ordered Cd0.5Hg0.5O [No. 123], +3% (001) biaxial strain; DFT-PBE; calculated band gap 0.00 eV
CdI2-type iron(II) iodide, +3% (0001) biaxial strain; DFT-r2SCAN; net magnetic moment 0.00 μB/atom
ordered WS0.75Se1.25 [No. 8], +1.5% equibiaxial strain in (100), other strain components zero; PBE+D3(BJ) (remark: doubtful); mean electron effective mass 0.52 m_e
2H beta-gallium selenide, +2.4% equibiaxial strain in (0001), other strain components zero; PBE+D3(BJ); calculated band gap 0.40 eV; vs observed: unstrained GaSe (P63/mmc): band gap = 2.0 eV
Al3AsSb2 [No. 44]; DFT-PBEsol; volume 27.0 Å³/atom
tetrataenite (NiFe); DFT-r2SCAN; density of states within about 0.2 eV of the Fermi level 0.603 states/eV per atom; mean Fermi velocity 5.349 10⁵ m/s; spin polarisation near the Fermi level -58.32 %; largest spin moment on one atom 3.103 μB; vs observed: Fe0.5Ni0.5 (alloy, Fm-3m): ordered moment = 2.54 μB (single crystal, for Fe, 300 K, disordered, neutron scattering)
TiPt3Se4Te4 [No. 156]; PBE+D3(BJ); volume 22.3 Å³/atom
cubic double perovskite ScPb2SbO6; AM05; volume 13.2 Å³/atom
ordered InGa0.5Al0.5O3 [No. 8], +4.5% equibiaxial strain in (001), other strain components zero; DFT-PBEsol; calculated smallest direct gap 1.187 eV
HoB2 [P6/mmm], +1% biaxial strain in the (0001) plane; DFT-PBE (remark: doubtful); density of states within about 0.2 eV of the Fermi level 0.675 states/eV per atom; spin polarisation near the Fermi level -48.65 %
MgCo2O3 [No. 71]; PBE+U; net magnetic moment 0.00 μB/atom
Sr2TiGeO6 [Fm-3m]; PBE+U (remark: doubtful); hole mass (harmonic mean over directions) 1.062 m_e
dhcp palladium; DFT-PBEsol; density 12.09 g/cm³; mean distance to the nearest neighbour 2.735 Å; lattice constant a 2.735 Å; lattice constant c 9.025 Å; mean distance from the Pd site to its 12 nearest neighbours 2.745 Å; vs observed: Pd (cubic, Fm-3m): density = 12 g/cm³ (293 K)
Cu3Au-type ZrIr3, +1% equibiaxial strain in (001), other strain components zero; DFT-PBE; mean distance to the nearest neighbour 2.827 Å; shortest distance from Ir to its first shell of neighbours 2.827 Å; longest distance from Ir to its first shell of neighbours 2.841 Å
lutetium tantalate [No. 115]; SevenNet-l3i5 (machine-learned potential); formation energy -3.09 eV/atom
B1 lanthanum arsenide, pressurized to 3 GPa; DFT-PBE (remark: doubtful); density of states within about 0.2 eV of the Fermi level 0.106 states/eV per atom
W2GeSi3 [Amm2], -0.8% biaxial strain in the (001) plane; PET-OMat-S (machine-learned potential); volume 13.9 Å³/atom
Pd2In3 [No. 164], same cell size and shape as Ni2In3; DFT-PBE; resistivity times mean free path, ρλ (along c) 18.00 10⁻¹⁶ Ω m²
WMoS3Te [P3m1], +0.75% shear strain between [1-100] and [0001]; PET-OMat-S+D3(BJ) (machine-learned potential); energy relative to the unstrained cell 0.059 meV/atom; shear stress 0.125 GPa
La2Au4AgIn [R-3m]; optB86b-vdW (remark: doubtful: it includes the strain energy of another functional's geometry); formation energy -0.65 eV/atom
HfZr5N6 [No. 12], under uniaxial strain of +1% in the [001] direction; PET-MAD-S 1.6 (machine-learned potential); energy relative to the unstrained cell 1.086 meV/atom; uniaxial stress, positive in tension 2.845 GPa
dinickel germanide [No. 194], pressurized to 3 GPa; vdW-DF; density of states within about 0.2 eV of the Fermi level 0.673 states/eV per atom
ordered Ba0.5Sr0.5RuO3 [No. 38], under uniaxial strain of +0.8% in the [100] direction; DFT-PBEsol; longest distance from Sr to its first shell of neighbours 2.604 Å; mean transverse strain -0.263 %
LiMn2O3 [No. 15]; DFT-PBEsol (remark: not the ground state); shortest distance from Li to its first shell of neighbours 2.085 Å; longest distance from Li to its first shell of neighbours 2.173 Å